{"compound": "CdB2GeO6", "space_group": "No. 148", "method": "HSE06+BSE", "E_b^exc of the direct-exciton ground state [eV]": 0.448, "energy of the first bright exciton [eV]": 5.357, "n_BSE(589 nm)": 1.889}
{"compound": "KLi5F6", "space_group": "No. 12", "method": "HSE06+BSE", "E_b^exc of the direct-exciton ground state [eV]": 2.182, "energy of the first bright exciton [eV]": 7.498, "n_BSE(589 nm)": 1.490}
{"compound": "YSeO3F", "space_group": "No. 11", "system": "-1.5% uniaxial strain along [100]", "method": "G0W0+BSE", "E_b^exc of the direct-exciton ground state [eV]": 1.603, "energy of the first bright exciton [eV]": 5.176, "n_BSE(589 nm)": 1.758}
{"compound": "MgAs2O6", "space_group": "No. 162", "method": "HSE06+BSE", "E_b^exc of the direct-exciton ground state [eV]": 0.544, "energy of the first bright exciton [eV]": 5.082, "n_BSE(589 nm)": 1.873}
{"compound": "Na2ZrCl6", "space_group": "No. 148", "method": "HSE06+BSE", "E_b^exc of the direct-exciton ground state [eV]": 1.929, "energy of the first bright exciton [eV]": 3.384, "n_BSE(589 nm)": 1.932}
{"compound": "KO2Cl", "space_group": "No. 63", "method": "HSE06+BSE", "E_b^exc of the direct-exciton ground state [eV]": 3.316, "energy of the first bright exciton [eV]": 3.630}
{"compound": "ScAlN2", "space_group": "No. 156", "method": "G0W0+BSE", "E_b^exc of the direct-exciton ground state [eV]": 0.390, "n_BSE(589 nm)": 2.371}
{"compound": "Ca2V2O7", "space_group": "No. 2", "system": "+3% uniaxial strain along [010]", "method": "HSE06+BSE", "E_b^exc of the direct-exciton ground state [eV]": 1.825, "energy of the first bright exciton [eV]": 3.492, "n_BSE(589 nm)": 2.121}
{"compound": "ScAl2B2N5", "space_group": "No. 44", "method": "HSE06+BSE", "E_b^exc of the direct-exciton ground state [eV]": 0.489, "n_BSE(589 nm)": 2.372}
{"compound": "KRbGa2F6", "space_group": "P1", "method": "HSE06+BSE", "E_b^exc of the direct-exciton ground state [eV]": 1.866, "energy of the first bright exciton [eV]": 4.599, "n_BSE(589 nm)": 1.631}
{"compound": "MgCN2", "space_group": "Pnma", "system": "at 1.5 GPa", "method": "HSE06+BSE", "E_b^exc of the direct-exciton ground state [eV]": 1.237, "energy of the first bright exciton [eV]": 4.981, "n_BSE(589 nm)": 1.909}
{"compound": "Fr2AgGaF6", "space_group": "No. 225", "method": "HSE06+BSE", "E_b^exc of the direct-exciton ground state [eV]": 2.220, "n_BSE(589 nm)": 1.617}
{"compound": "Sr2SH2", "space_group": "P-3m1", "method": "HSE06+BSE", "E_b^exc of the direct-exciton ground state [eV]": 0.676, "energy of the first bright exciton [eV]": 3.349, "n_BSE(589 nm)": 2.264}
{"compound": "perovskite KZnF3", "space_group": "No. 221", "system": "-1.5% biaxial strain in the (001) plane", "measured": "unstrained KZnF3 (Pm-3m): refractive index = 1.53 (at 589 nm)", "method": "G0W0+BSE", "E_b^exc of the direct-exciton ground state [eV]": 1.359, "energy of the first bright exciton [eV]": 8.811, "n_BSE(589 nm)": 1.504}
{"compound": "LaAgMo2O8", "space_group": "No. 82", "method": "HSE06+BSE", "remark": "doubtful", "E_b^exc of the direct-exciton ground state [eV]": 0.743, "energy of the first bright exciton [eV]": 3.368, "n_BSE(589 nm)": 2.248}
{"compound": "CaAl2TiO6", "space_group": "R3", "method": "G0W0+BSE", "E_b^exc of the direct-exciton ground state [eV]": 1.162, "energy of the first bright exciton [eV]": 4.814, "n_BSE(589 nm)": 2.026}
{"compound": "Li2O", "space_group": "No. 136", "system": "+3% biaxial strain in the (001) plane, other dimensions held", "measured": "unstrained Li2O (cubic, Fm-3m): refractive index = 1.644 (at 589 nm, 298 K)", "method": "HSE06+BSE", "E_b^exc of the direct-exciton ground state [eV]": 0.691, "energy of the first bright exciton [eV]": 4.055, "n_BSE(589 nm)": 1.894}
{"compound": "CdI2-type VI2", "system": "+3% uniaxial strain along [1-100]", "method": "HSE06+BSE", "E_b^exc of the direct-exciton ground state [eV]": 2.651, "energy of the first bright exciton [eV]": 2.987}
{"compound": "α-BeO", "system": "+1.8% shear strain between [11-20] and [0001]", "measured": "unstrained BeO (hexagonal, P63mc): refractive index = 1.719 (293 K); unstrained BeO (wurtzite, P63mc): exciton binding energy = 175 meV", "method": "HSE06+BSE", "E_b^exc of the direct-exciton ground state [eV]": 0.659, "energy of the first bright exciton [eV]": 8.838, "n_BSE(589 nm)": 1.792}
{"compound": "SO3", "space_group": "No. 14", "method": "G0W0+BSE", "E_b^exc of the direct-exciton ground state [eV]": 2.316, "energy of the first bright exciton [eV]": 7.901, "n_BSE(589 nm)": 1.599}
{"compound": "Cs2RbGaF6", "space_group": "Fm-3m", "method": "G0W0+BSE", "E_b^exc of the direct-exciton ground state [eV]": 1.641, "energy of the first bright exciton [eV]": 8.964, "n_BSE(589 nm)": 1.501}
{"compound": "MgSO4", "space_group": "No. 82", "system": "-0.5% uniaxial strain along [001]", "measured": "unstrained MgSO4 (phase not stated): refractive index = 1.56 (293 K)", "method": "HSE06+BSE", "E_b^exc of the direct-exciton ground state [eV]": 2.021, "n_BSE(589 nm)": 1.495}
{"compound": "Sr2ScSbO6", "space_group": "No. 12", "method": "G0W0+BSE", "E_b^exc of the direct-exciton ground state [eV]": 0.605, "n_BSE(589 nm)": 1.917}
{"compound": "ZnZrF6", "space_group": "No. 148", "system": "+0.8% uniaxial strain along [0001]", "method": "HSE06+BSE", "E_b^exc of the direct-exciton ground state [eV]": 2.643, "energy of the first bright exciton [eV]": 6.572, "n_BSE(589 nm)": 1.532}
{"compound": "BaVPO6", "space_group": "No. 149", "method": "G0W0+BSE", "E_b^exc of the direct-exciton ground state [eV]": 1.106}
{"compound": "TlSbF6", "space_group": "No. 12", "system": "+0.5% biaxial strain in the (001) plane", "method": "HSE06+BSE", "E_b^exc of the direct-exciton ground state [eV]": 2.438, "energy of the first bright exciton [eV]": 3.553, "n_BSE(589 nm)": 1.719}
{"compound": "InVO4-V", "system": "at 3 GPa", "method": "HSE06+BSE", "E_b^exc of the direct-exciton ground state [eV]": 0.415, "energy of the first bright exciton [eV]": 2.658, "n_BSE(589 nm)": 2.642}
{"compound": "BNbO4", "space_group": "F-43m", "method": "HSE06+BSE", "E_b^exc of the direct-exciton ground state [eV]": 2.292, "energy of the first bright exciton [eV]": 4.240, "n_BSE(589 nm)": 1.735}
{"compound": "SrO", "space_group": "No. 216", "system": "on the lattice of BaO", "measured": "unstrained SrO (rock-salt, Fm-3m): refractive index = 1.87 (at 589 nm)", "method": "HSE06+BSE", "E_b^exc of the direct-exciton ground state [eV]": 0.698, "energy of the first bright exciton [eV]": 3.178, "n_BSE(589 nm)": 2.059}
{"compound": "Na2CdI4", "space_group": "Cmmm", "method": "HSE06+BSE", "E_b^exc of the direct-exciton ground state [eV]": 0.822, "energy of the first bright exciton [eV]": 2.951, "n_BSE(589 nm)": 2.187}
{"compound": "wolframite-type MgWO4", "measured": "refractive index = 1.988 (at 633 nm, least principal value, prism coupler)", "method": "HSE06+BSE", "E_b^exc of the direct-exciton ground state [eV]": 1.113, "energy of the first bright exciton [eV]": 3.939, "n_BSE(589 nm)": 2.212}
{"compound": "wolframite InNbO4", "system": "at 8 GPa", "method": "HSE06+BSE", "E_b^exc of the direct-exciton ground state [eV]": 0.538, "energy of the first bright exciton [eV]": 4.622, "n_BSE(589 nm)": 2.295}